Calculated properties

1. Heusler Ni2MnSn in Fm-3m, -2.25% biaxial strain in the (111) plane: MACE-MPA-0 (machine-learned potential) E_strain 13.88 meV atom⁻¹, average in-plane stress (tensile positive) -7.242 GPa
2. SnSSe, ultrathin sheet, uniaxial strain of +0.75% in the sheet plane, transverse to the shortest primitive vector: HSE06@PBE calculated bandgap energy 1.44 eV
3. K2NaAlF6 in Fm-3m: PET-OMat-S (machine-learned potential) volume 14.1 Å^3/atom [experiment: volume = 13.36 Å³/atom (diffraction)]
4. WTaSi4 in Cmme: DFT-PBE N(E) within ~0.4 eV of EF 0.234 states/eV per atom